Q: What does optPBE-vdW give for Y8CoAg2 (C2/m) (+1.5% axial strain in the [001] direction)?
A: The density of states N(E) averaged over approximately E_F ± 0.4 eV is 1.021 states/eV per atom.

Q: What does DFT-PBEsol give for In8Ga3 (C2/m) (remark: doubtful: the k-mesh, or the interpolation on it, may be too coarse)?
A: The density of states N(E) averaged over approximately E_F ± 0.4 eV is 0.404 states/eV per atom.

As measured, LaNbO4 (monoclinic fergusonite, C2/c) has a band gap of 4.35 eV (powder, UV-vis diffuse reflectance).
Q: What does hybrid DFT (HSE06) give for lanthanum orthoniobate (I41/amd)?
A: The calculated band gap E_g is 5.83 eV.

Task: estimate the PBEsol+DMFT result for YCo2B2 (I4/mmm) (on the lattice of YCo2P2).
Answer: maximum long-time d-shell magnetic moment in the paramagnetic phase 0.179 μ_B, largest unscreened (instantaneous) d-shell local moment 1.441 μ_B and quasiparticle mass enhancement factor m*/m_b 1.268

Task: estimate the PET-OMAD-S (machine-learned potential) result for Cd3HgSSe3 (Pm) (remark: without LO-TO splitting).
Answer: top zone-centre optical mode 257 1/cm

Q: What does LAK give for HfFe4Co (F-43m)?
A: The magnetic moment is 1.86 Bohr magnetons per atom.

Q: What does SevenNet-l3i5 (machine-learned potential) give for Ti5Al2C3 MAX phase (under biaxial strain of +2% in the (11-20) plane)?
A: The E_strained − E_unstrained is 9.445 meV/atom and the ⟨σ_∥⟩ (tension positive) is 5.562 GPa.

Q: What does hybrid DFT (HSE06) give for NiAgCu6 (Pmm2)?
A: The calculated band gap E_g is 0.00 eV.